DFT results

formula  space group  theory  calculated VBM–CBM gap [eV]  experimental value
LiCa6LaTi8O24  No. 6  hybrid DFT (HSE06)  3.96  -
Cs2BaZn4Ga4Sb8O32  No. 1  DFT (r2SCAN)  2.20  -
AgF  No. 194  r2SCAN+rVV10  0.19  AgF (Fm-3m): band gap 2.8 eV (4.8 K)
BaSnO2  C2/c  hybrid DFT (HSE06)  2.74  -
LiAl7As6S2  No. 26  G0W0 with spin-orbit coupling  2.92  -
Sr11Pb4Ti10O35  P1  hybrid DFT (HSE06)  2.87  -
Cu2HgSiSeS3  No. 8  DFT (r2SCAN)  0.59  -
Ba7In4HfNb4O24  No. 160  DFT (r2SCAN)  2.44  -